Computed values

- 10H-zinc sulfide (#186), ε_biax = -1.5% in the (11-20) plane: MACE-MPA-0 (machine-learned potential) volume 19.9 Å³ per atom [lab value: unstrained ZnS (10-layer polytype, P63mc): volume 19.76 Å³/atom (diffraction)]
- Sr2Ni3AuZn4 (Amm2): DFT-r2SCAN energy of formation -0.24 eV per atom